Calculated properties

Compound & Symmetry & System & Functional & Remark & Result & expt. \\
\hline
La$_{2}$NiSiS$_{6}$ & P4/mmm & - & PET-OMat-S (machine-learned potential) & - & enthalpy of formation -1.11 eV atom⁻¹ & - \\
IrMoO4 & Cmmm & at 10 GPa & PBE & not the ground state & net spin moment 0.16 μB/atom & - \\
V$_{10}$Pb$_{3}$Si$_{3}$ & P$\bar{6}$2m & - & PBEsol & - & mean density of states in a window of roughly ±0.4 eV centred on E$_{F}$ 0.870 states/eV per atom & - \\
IrCoNiSi$_{6}$ & I4mm & +3% (001) biaxial strain & PBE & - & strain perpendicular to the (001) plane -3.845 % & - \\
AlB3P4 & P-43m & +1.5% uniaxial strain along [111], other dimensions held & GFN1-xTB (tight binding) & - & computed smallest direct gap 0.434 eV & - \\
AlB7P8 & Pmm2 & - & HSE06@PBE & - & computed bandgap 1.00 eV & - \\
Ba2ZrTiO6 & Pmm2 & +0.5% biaxial strain in the (010) plane & MACE-MPA-0 (machine-learned potential) & - & strain energy 0.528 meV per atom; avg. in-plane stress (+ = tension) 1.153 GPa & - \\
Janus SnSSe & P3m1 & -0.75% (0001) biaxial strain & LDA (VWN) & - & computed bandgap 0.61 eV & SnSSe (alloy, P-3m1): band gap 1.59 eV (nanostructure, diffuse reflectance) \\
VNbS$_{2}$Se$_{2}$ & P3m1 & with the lattice vectors of MoNbS$_{2}$Se$_{2}$ & PBE & - & net spin moment 0.15 μB/atom & - \\
InGa$_{2}$N$_{3}$ & I$\bar{4}$m2 & +2% (001) biaxial strain & PBE & - & computed bandgap 0.76 eV & - \\
CaCr$_{2}$PAs & I4mm & - & LDA & - & net spin moment 0.49 μB/atom & - \\
GaAlO$_{3}$ & R$\bar{3}$ & +1.5% (0001) biaxial strain & PBE & - & strain perpendicular to the (0001) plane -0.856 % & - \\
Ta$_{3}$NbC$_{4}$ & Cmmm & - & PBEsol & - & mass per unit volume 12.95 g/cm3; avg. NN distance r$_{NN}$ 2.215 Å & - \\
MoSeTe & P$\bar{3}$m1 & +3% (0001) biaxial strain & PET-OMAD-S+D3(BJ) (machine-learned potential) & without LO-TO splitting & highest Γ-point phonon frequency 320 1/cm & - \\
gamma-Ge$_{2}$SiN$_{4}$ & - & - & HSEsol & - & computed smallest direct gap 2.926 eV & - \\
Ti$_{3}$CN & R$\bar{3}$ & - & PET-OMat-S (machine-learned potential) & - & G$_{Hill}$ 112.2 GPa; VRH-averaged elastic modulus E 282.0 GPa; elastic constant C$_{11}$ 334.3 GPa; elastic constant C$_{12}$ 132.6 GPa; elastic constant C$_{13}$ 109.0 GPa; elastic constant C$_{33}$ 367.6 GPa & - \\